Calculated properties

crystal  symmetry  case  theory  remark  result  expt.
C12H12S4  P21/c, monoclinic  external pressure of 4 GPa  r2SCAN+D3(BJ)  -  theoretical energy band gap 1.17 eV  -
WMg6O8  Fm-3m, cubic  -  PBEsol  -  volume 10.2 Å³/atom  -
Ga2Mg2O5  P63/mmc, hexagonal  -  r2SCAN  doubtful  harmonic average of the effective mass of holes over crystal directions 3.094 m0  -
Zr3Br2Cl4  P3m1, trigonal  -  SevenNet-0+D3(BJ) (machine-learned potential)  -  volume 23.0 Å³/atom  -
AlCuW  Imma, orthorhombic  -  LDA  doubtful: it includes the strain energy of another functional's geometry  E_form -0.10 eV per atom  -
CoOF  P41212, tetragonal  spiral order, spins rotating in 90° steps  LDA  doubtful  E − E(parallel-spin start) 20.63 meV per Co atom  -
BNH5Br  Cmc21, orthorhombic  -  HSE06+BSE  -  median energy of optical excitations 8.376 eV  -
TaCu3Se4  I-42m, tetragonal  -  vdW-DF2  doubtful  harmonic average of the effective mass of holes over crystal directions 1.937 m0  -
Al2CuNi3Hf2  P3m1, trigonal  -  SevenNet-0 (machine-learned potential)  -  E_form -0.57 eV per atom  -
AgSr8N4  R-3m, rhombohedral  -  PET-OMAD-S (machine-learned potential)  -  E_form -0.56 eV per atom  -
Pb7S5Se2  C2/m  +3% biaxial strain in the (001) plane  r2SCAN  -  strain energy 13.73 meV atom⁻¹; direction-averaged in-plane stress σip (positive for tension) 2.591 GPa  -
TaSi2  C2/m, monoclinic  uniaxially strained by -3% along [001]  r2SCAN  -  volume 16.0 Å³/atom  unstrained TaSi2 (P6422): volume 14.47 Å³/atom (diffraction)